{"formula": "Cu2MnAl Heusler alloy", "case": "face: (1 0 0)", "xc": "PBEsol, with faces that a learned potential relaxed and DFT didn't", "E_f (5 nm NP, from slabs relaxed by MLIP, not DFT) [eV per atom]": 0.092}
{"formula": "C49-titanium disilicide", "case": "(150) surface", "xc": "r²SCAN", "E_vac − EF [eV]": 4.46, "measured": "TiSi2 (Fddd): work function = 4.53 eV (photoemission in ultrahigh vacuum)"}
{"formula": "Cd3Sn", "sg": "Pm-3m, #221", "xc": "r²SCAN", "modulus of elasticity in shear [GPa]": 4, "elastic modulus [GPa]": 11}
{"formula": "RHO-type zeolite silica", "sg": "Im-3m, #229", "xc": "r²SCAN", "modulus of elasticity in shear [GPa]": 15, "elastic modulus [GPa]": 41, "measured": "SiO2 (amorphous, fused quartz): shear modulus = 31 GPa (293 K), Young's modulus = 73 GPa"}
{"formula": "BiSeS", "sg": "Cmc21", "xc": "vdW-DF-cx", "E_f [eV per atom]": -0.32}
{"formula": "LaI2Br", "sg": "Cmcm, #63", "xc": "r2SCAN+rVV10", "D_calc [g/cm^3]": 4.23, "signed distance to the hull of all other phases (positive above) [meV atom⁻¹]": 50, "cohesion energy [eV per atom]": 4.05}
{"formula": "BiSc2SbO8", "sg": "P2, #3", "xc": "an optimally tuned hybrid with spin-orbit coupling", "theoretical band gap Eg [eV]": 3.83}
{"formula": "Zr6ON6", "sg": "R3m, #160", "xc": "r²SCAN", "modulus of elasticity in shear [GPa]": 126, "elastic modulus [GPa]": 321}